Computed values

* cadmium tetraphosphide [P21/c, No. 14]: WC (remark: doubtful: it includes the strain energy of another functional's geometry) ΔE_f -0.07 eV per atom
* Cs3PS3 [R3m, No. 160], uniaxial strain ε = +1.5% along [1-100]: DFT (PBEsol) (remark: without LO-TO splitting) highest Γ-point phonon frequency 440 cm-1
* Ir6Zn3ZrAl2 [Immm], +1.5% biaxial strain in the (100) plane: PET-OMat-S (machine-learned potential) strain energy per atom 7.148 meV atom⁻¹, avg. in-plane stress (+ = tension) 5.060 GPa
* Al5Bi3Se3 [Pmm2]: PET-MAD-S 1.6 (machine-learned potential) ΔE_f -0.39 eV per atom
* AlBNP [Pmc21]: hybrid DFT (HSE06) calculated E_gap 1.65 eV
* Sn7C [Pm], +3.6% shear strain between [001] and [010]: hybrid DFT (HSE06) density of states N(E) averaged over approximately E_F ± 0.2 eV 0.133 states/eV per atom, strain energy per atom 3.250 meV atom⁻¹, shear stress component 0.989 GPa
* Cs2Li2SSe [P4mm, No. 99]: DFT (PBEsol) mean atomic volume 26.6 Å³ per atom
* HfGaAl2 [P4/mmm]: DFT (r2SCAN) phonon-limited basal-plane resistivity at room temperature 10.81 μΩ-cm, 300 K lattice-scattering resistivity along c 10.58 μΩ-cm, electron-phonon coupling strength λ 0.510, electron mean free path (EMFP) at room temperature 8.533 nm
* TaWInC (tantalum tungsten indium carbide) [P-6m2, No. 187]: HSE03 mean atomic volume 15.1 Å³ per atom
* Hf4CN [I-4m2, No. 119]: DFT (PBEsol) elastic constant C33 284.6 GPa, elastic constant C44 108.9 GPa, free-carrier plasma energy averaged over all directions 3.871 eV, Drude plasma frequency for light polarized in the basal plane 3.668 eV, Drude plasma frequency for light polarized along c 4.246 eV, ⟨ρλ⟩ (orientational average) 16.55 10⁻¹⁶ Ω m²
* HfZr2S2Se4 [P3m1]: MS1 calculated E_gap 0.61 eV
* SrAg2S2 [P-3m1]: DFT (LDA) frequency of the lowest Γ-point optical mode (negative values denote imaginary frequencies) 66.48 cm-1
* AgAuZnCl4 (silver gold zinc chloride) [I-4, No. 82]: HISS calculated E_gap 3.44 eV
* AlAsSiSe [P3m1, No. 156]: optB88-vdW elastic constant C13 13.19 GPa, elastic constant C33 30.68 GPa, elastic constant C44 8.85 GPa, Poisson's ratio (Voigt–Reuss–Hill average) 0.248
* Ba2AuSb (barium gold antimonide) [P4/mmm, No. 123]: DFT (PBEsol) density ρ 7.377 g/cc, average distance from each atom to its closest neighbor 3.514 Å, lattice constant a 5.685 Å, unit cell dimension c 4.132 Å, avg. NN distance at the Ba site (8 neighbors) 3.514 Å
* ZnSiN2 [I-42d]: DFT (PBEsol) static dielectric constant ε_0 9.6
* Ba3Sb2O8 [R-3m]: hybrid DFT (HSE06) calculated E_gap 4.72 eV
* AuPdSn [F-43m]: N12 frequency of the lowest Γ-point optical mode (negative values denote imaginary frequencies) 107.4 cm-1
* BeHgZn2Te4 [I-4]: PET-OMat-S (machine-learned potential) bulk modulus B 43 GPa
* La3Te2S [P-3m1, No. 164], pressurized to 4 GPa: PET-OMat-S (machine-learned potential) mean atomic volume 29.2 Å³ per atom
* Sb2Se2Te [R-3m], at 1.5 GPa: DFT (LDA) calculated lowest direct band-gap energy E_dir 0.149 eV
* Ti4MoPd intermetallic [P4/mmm, No. 123]: EAM (force field) (remark: doubtful: the cell is unstable against strain in DFT) bulk modulus B 144 GPa
* CSn3 [P3m1, No. 156]: hybrid DFT (HSE06) ΔE_f 0.60 eV per atom
* tetragonal yttrium oxide fluoride [P4/nmm, No. 129], +1.5% [110]/[001] shear strain: hybrid DFT (HSE06) calculated E_gap 6.63 eV [experimental value: unstrained YOF (R-3m): band gap 7.2 eV (powder)]
* Cs2RbTlCl4 (cesium rubidium thallium chloride) [I4/mmm, No. 139], uniaxial strain ε = +2% along [001]: hybrid DFT (HSE06) strain averaged over the two transverse directions -0.291 %
* Ni4LiSb (nickel lithium antimonide) [C2/m, No. 12]: DFT (LDA) density of states N(E) averaged over approximately E_F ± 0.2 eV 0.784 states/eV per atom
* NbIrCo [P63/mmc], +2.4% uniaxial strain along [11-20]: DFT (PBEsol) density of states N(E) averaged over approximately E_F ± 0.2 eV 0.785 states/eV per atom, strain energy per atom 8.451 meV atom⁻¹, uniaxial stress (tension positive) 8.340 GPa
* LaCuZnGa2 intermetallic [I-4m2, No. 119]: AM05 ΔE_f -0.50 eV per atom
* palladium [R-3m, No. 166]: DFT (r2SCAN) density of states N(E) averaged over approximately E_F ± 0.2 eV 2.261 states/eV per atom, average v_F 2.311 10⁵ m/s, total energy with respect to the face-centered cubic phase 29.56 meV atom⁻¹
* Pb2AlNbO6 (lead aluminum niobium oxide) [Pmm2, No. 25]: hybrid DFT (HSE06) lattice constant a 3.911 Å, lattice parameter b 7.802 Å, unit cell dimension c 4.026 Å, density ρ 8.520 g/cc, average distance from each atom to its closest neighbor 2.012 Å
* Hf2SnSTe3Se2 [P1]: rev-vdW-DF2 density of states N(E) averaged over approximately E_F ± 0.4 eV 0.287 states/eV per atom
* MgLa3Y2 intermetallic [P4/mmm, No. 123], uniaxial strain ε = -1.5% along [110]: DFT (PBEsol) frequency of the lowest Γ-point optical mode (negative values denote imaginary frequencies) 49.38 cm-1